| Formula | Space group | Case | Method | Remark | ω_max(Γ) [cm-1] | observed |
|---|---|---|---|---|---|---|
| PdFe | Pm-3m | - | PBE | not the ground state; without LO-TO splitting | 168 | - |
| ordered Cd0.5Hg0.5Se | R3m | - | r2SCAN | without LO-TO splitting | 180 | - |
| GeSi7 | Pmm2 | - | Tersoff (force field) | without LO-TO splitting | 531 | - |
| In3GaSb2As2 | P3m1 | - | MACE-MPA-0 (machine-learned potential) | without LO-TO splitting | 215 | - |
| tetragonal BaTiO3 | P4mm | +2% uniaxial strain along [100], other dimensions held | rigid-ion Morse (force field) | doubtful; without LO-TO splitting | 631 | unstrained BaTiO3 (P4mm): highest zone-centre phonon = 515 cm⁻¹ (single crystal, Raman) |
| TiSnO4 | Cmmm | in the GeSnO4 lattice | SevenNet-0+D3(BJ) (machine-learned potential) | without LO-TO splitting | 810 | - |
| CdZnS2 | R3m | - | PBEsol | without LO-TO splitting | 334 | - |
| ordered W0.5Mo0.5O3 | P4/n | - | PET-MAD-S 1.6 (machine-learned potential) | without LO-TO splitting | 1011 | - |